Calculated properties

delta-MoN (P63mc) by r2SCAN => formation energy -0.5 eV atom⁻¹ [expt.: MoN (phase not stated): formation enthalpy = -17 kcal/mol, or -0.369 eV/atom]
Ti8O13 (R-3) by r²SCAN+U => formation energy -3.2 eV atom⁻¹
Gd5Bi3 (P63/mcm) by r²SCAN+rVV10 => formation energy -0.9 eV atom⁻¹
trirutile MgSb2O6 by r²SCAN+rVV10 => formation energy -2.0 eV atom⁻¹ [expt.: formation enthalpy = -1743 kJ/mol (bystromite (tetragonal), powder, 298.15 K, high-temperature oxide melt solution calorimetry)]
ScMo (Pmma) by r2SCAN => formation energy 0.3 eV atom⁻¹
La11YIn8Ga12O48 (F222) by r²SCANh => formation energy -2.7 eV atom⁻¹
B1 TiC, no spin by r2SCAN => formation energy -1.0 eV atom⁻¹ [expt.: TiC (Fm-3m): formation enthalpy = -44.1 kcal/mol (298 K, composition TiC0.996, corrected with newer TiO2 formation heat, combustion calorimetry)]
BaHf3N4 (P63/mmc) by r2SCAN => formation energy -1.7 eV atom⁻¹
InGeSe3 (P-31m) by r2SCAN => formation energy -0.5 eV atom⁻¹
Sr2NiGa (R3m) by r2SCAN => formation energy -0.3 eV atom⁻¹
CaRuSn2 (Cmcm) by r2SCAN => formation energy -0.4 eV atom⁻¹